DFT results

compound; space group; case; method; result; measured
MgCdZn4O6; Pmm2; Mn substituting for Zn (site 2 of 2), 1 in 8; DFT (PBEsol); "lattice parameter a 3.283 angstrom; unit-cell edge length b 9.980 angstrom; lattice parameter c 4.597 angstrom; average distance from the impurity site to the 4 nearest atoms 2.004 angstrom; volumetric strain based on volume per atom 0.584 %"; -
Mo2Se3Te; P3m1; substitutional Ta impurity at the Mo site (Ta_{Mo}) (next to 6 Se), 12.5% Ta doping; r2SCAN+D3(BJ); "lattice parameter a 3.386 angstrom; lattice parameter c 13.10 angstrom; average distance from the impurity site to the 6 nearest atoms 2.567 angstrom; volumetric strain based on volume per atom 0.380 %"; -
α-silicon nitride; P31c; substitutional S impurity at the N site (S_{N}) (site 3 of 4), sublattice concentration 1/16; DFT (PBEsol); "lattice parameter a 7.861 angstrom; lattice parameter c 5.720 angstrom; average distance from the impurity site to the 3 nearest atoms 2.206 angstrom; volumetric strain based on volume per atom 3.179 %"; -
Ca2In; Pnma; -; DFT (PBEsol); "lattice parameter a 7.092 angstrom; unit-cell edge length b 5.317 angstrom; lattice parameter c 9.839 angstrom; D_calc 3.491 g/cm³; mean nearest-neighbor separation 3.247 angstrom; shortest interatomic contact 3.196 angstrom"; a = 7.275, b = 5.371, c = 9.99 Å (diffraction, on the paper's own axes)